Crystal & Symmetry & System & measured & Method & Result \\
\hline
RbBaInThTe$_5$ & Cmc2$_1$ & - & - & r2SCAN+rVV10 & formation energy per atom -1.32 eV atom⁻¹ \\
CaBe2N2 & I4/mcm & - & - & r2SCAN+rVV10 & formation energy per atom -1.32 eV atom⁻¹ \\
GdMgGa & P$\bar{6}$2m & - & - & r²SCAN & formation energy per atom -0.53 eV atom⁻¹ \\
spinel cadmium chromium sulfide & Fd$\bar{3}$m & - & density 4.23 g/cm³ (spinel, experimental density) & r2SCAN+rVV10 & theoretical density 4.26 g/cm3; energy above the lowest-energy combination of other phases -37 meV per atom; cohesive energy per atom 4.04 eV atom⁻¹ \\
AgAlCl4 & P21/c & - & - & r2SCAN+rVV10 & formation energy per atom -1.46 eV atom⁻¹ \\
K$_3$AgBr$_4$ & Pm$\bar{3}$m & - & - & r2SCAN+rVV10 & formation energy per atom -1.52 eV atom⁻¹ \\
Cs$_3$AgTe$_2$ & Cmcm & - & - & PBE & formation energy per atom -0.77 eV atom⁻¹ \\
SrCr$_3$O$_4$ & Pm$\bar{3}$n & - & - & r²SCAN & maximum local magnetic moment 2.81 μB; magnetisation μ$_{0M}$ 0.00 T; min(E$_{non}$-FM) − E$_{FM}$ -316 meV per magnetic atom \\
TlAcSe$_2$ & Amm2 & - & - & HSEsol & formation energy per atom -1.55 eV atom⁻¹ \\
CrTaO4 & Cmmm & start: r²SCAN & CrTaO4 (alloy, P42/mnm): band gap 2.82 eV (UV-vis diffuse reflectance) & G0W0 from r2SCAN & fundamental gap from single-shot GW on top of r²SCAN 2.11 eV; minimum spin-conserving direct band gap (r2SCAN+G0W0) 2.13 eV; splitting between majority- and minority-spin conduction band minima in r²SCAN-based G0W0 0.00 eV; quasiparticle spin splitting of the VB edge in r²SCAN-based G_0W_0 0.00 eV \\
lithium chloride monoammoniate (Li(NH$_3$)Cl) & Cmc2$_1$ & - & - & DD-RSH-CAM & calculated bandgap difference (lowest direct − fundamental, DD-RSH-CAM) 0.00 eV \\
antimony pentafluoride (SbF$_5$) & P2$_1$ & - & - & r2SCAN+U & theoretical density 3.66 g/cm3 \\
Ni2HoGe2 & I4/mmm & - & - & r²SCAN & formation energy per atom -0.71 eV atom⁻¹ \\
FeGe$_2$AsO$_8$ & Cmmm & - & - & r2SCAN+U & volume per atom 9.6 Å³/atom \\
TaI$_3$Br$_2$ & P$\bar{1}$ & - & - & r2SCAN+rVV10 & calculated bandgap 1.61 eV \\
Y$_2$RhIn$_8$ & P4/mmm & - & - & r²SCAN & shear modulus μ 33.7 GPa; Young's modulus E 87 GPa \\
BaNiS2 & P4/nmm & - & density 4.94 g/cm³ (tetragonal, single crystal, directly measured density) & r2SCAN+rVV10 & theoretical density 4.93 g/cm3; cohesive energy per atom 4.78 eV atom⁻¹; total density of states (TDOS) at E$_F$ 0.26 per eV per atom \\
(AsCl3)(AsOCl3) & P-1 & - & - & PBE+D3 & formation energy per atom -0.77 eV atom⁻¹ \\
LaYNiO4 & Cmc21 & - & - & r²SCAN & theoretical density 6.45 g/cm3; energy above the lowest-energy combination of other phases 78 meV per atom; cohesive energy per atom 6.39 eV atom⁻¹ \\
NiAs-type IrSn & P63/mmc & no spin & - & r²SCAN & formation energy per atom -0.25 eV atom⁻¹ \\
Cu$_2$FeO$_4$ & I4$_1$/amd & - & - & r²SCAN & volume per atom 10.1 Å³/atom \\
RbCuCd$_3$S$_4$ & I$\bar{4}$m2 & - & - & r²SCAN & formation energy per atom -0.65 eV atom⁻¹ \\
zinc-blende aluminum phosphide & F$\bar{4}$3m & - & band gap 2.45 eV (300 K, indirect absorption edge) & HSE06 & calculated bandgap 2.28 eV \\
AcAuN & C2/m & compare: mixture & - & LDA against the same mixture & LDA decomposition energy (compound minus competing-phase mixture) 122 meV per atom \\
La$_2$Ti$_2$SiO$_9$ & C2/m & - & - & r²SCAN & theoretical density 5.18 g/cm3; energy above the lowest-energy combination of other phases -6 meV per atom; cohesive energy per atom 6.91 eV atom⁻¹ \\
NiAlCrO4 & P2/c & - & - & r2SCAN+U & theoretical density 4.92 g/cm3; energy above the lowest-energy combination of other phases 0 meV per atom \\
LiB$_4$Se$_3$ & R$\bar{3}$ & - & - & r²SCAN & formation energy per atom -0.30 eV atom⁻¹ \\
NaNi$_2$O$_4$ & Imma & - & - & r2SCAN+U & theoretical density 4.68 g/cm3 \\
Ni$_2$MnGa & I4/mmm & - & Ni2MnGa (L2_1, Fm-3m): density 8.14 g/cm³ (powder, X-ray density from cell with a = 5.823 A, X-ray diffraction) & r²SCAN & theoretical density 8.38 g/cm3; energy above the lowest-energy combination of other phases -39 meV per atom; cohesive energy per atom 4.23 eV atom⁻¹; total density of states (TDOS) at E$_F$ 0.35 per eV per atom \\
Cu3Ga & Pm-3m & (111) surface & - & r²SCAN & surface energy γ 1.24 J m⁻² \\
Co8TiS8 & Fm-3m & - & - & PBEsol & formation energy per atom -0.59 eV atom⁻¹ \\
Ta$_2$VFe$_3$Sb$_3$ & Imm2 & - & - & r2SCAN+rVV10 & shear modulus μ 90 GPa; Young's modulus E 233 GPa \\